{"compound": "Ta₂AsP", "space_group": "P6̄m2", "method": "PBEsol", "density of states within about 0.2 eV of the Fermi level [states/eV per atom]": 0.158}
{"compound": "cristobalite-type BAsO₄", "system": "+3% isotropic strain within the (001) plane", "method": "GW (G0W0 from PBE)", "calculated band gap [eV]": 7.10}
{"compound": "HfTiNbN₃", "space_group": "P3m1", "method": "optB88-vdW", "lowest optical phonon at the zone centre (negative if imaginary) [cm⁻¹]": 120.8}
{"compound": "rock salt AlN", "system": "-1% isotropic strain within the (001) plane", "method": "PBE", "lowest optical phonon at the zone centre (negative if imaginary) [cm⁻¹]": 400.6}
{"compound": "Ca₂Hg₃Ge", "space_group": "R3̄m", "system": "+3% uniaxial strain parallel to [112̄0]", "method": "PET-OMat-S (machine-learned potential)", "volume [Å³ per atom]": 25.4}
{"compound": "LiBF₄", "space_group": "Cmcm", "lab value": "LiBF4 (P3121): volume = 12.67 Å³/atom (200 K, diffraction)", "method": "PBEsol", "volume [Å³ per atom]": 11.0}
{"compound": "La2ScIn9", "space_group": "P-3m1", "system": "+2% biaxial strain in the (0001) plane", "method": "WC", "density of states within about 0.4 eV of the Fermi level [states/eV per atom]": 0.498}
{"compound": "NaGe₂N₃", "space_group": "Cmc2₁", "system": "-0.75% uniaxial strain parallel to [010]", "method": "r2SCAN+D3(BJ)-ATM", "volume [Å³ per atom]": 12.0}
{"compound": "MgHgZnTe₃", "space_group": "Cm", "method": "PBEsol", "mean electron effective mass [electron masses]": 0.07}
{"compound": "AuFeTe₂", "space_group": "P3̄m1", "method": "r2SCAN", "density of states within about 0.4 eV of the Fermi level [states/eV per atom]": 0.680, "largest spin moment on one atom [μB]": 1.972}
{"compound": "MnFe₂Ni", "space_group": "Pmmm", "method": "PBE", "remark": "doubtful", "volume [Å³ per atom]": 11.3}
{"compound": "Ni5Zn2Al3", "space_group": "P4/mmm", "system": "-1% biaxial strain in the (100) plane", "method": "PBE", "volume [Å³ per atom]": 12.1}
{"compound": "Ga₅P₂As₂Sb", "space_group": "R3m", "method": "PBE", "remark": "doubtful: it includes the strain energy of another functional's geometry", "formation energy [eV per atom]": -0.27}
{"compound": "CaMn₂Te₃", "space_group": "P3̄m1", "method": "PBEsol", "remark": "not the ground state", "density of states within about 0.2 eV of the Fermi level [states/eV per atom]": 0.442, "spin polarisation near the Fermi level [%]": 17.46, "largest spin moment on one atom [μB]": 4.056}
{"compound": "CsCl-type MgPd", "method": "PBE", "density of states within about 0.2 eV of the Fermi level [states/eV per atom]": 0.428, "Drude plasma energy (mean over directions) [eV]": 7.560, "resistivity times mean free path, ρλ (mean over directions) [10⁻¹⁶ Ω m²]": 8.140}
{"compound": "CsSnClI2", "space_group": "Pmmm", "system": "-1.5% uniaxial strain along [010], other dimensions held", "method": "HSE06", "calculated smallest direct gap [eV]": 2.389}